Calculated properties

Calculations on lautite (CuAsS) with DFT-r2SCAN yield an E_f of -0.24 eV atom⁻¹. Experiment gives it a formation enthalpy of -64.3 kJ/mol (at 298 K, by electromotive force measurements).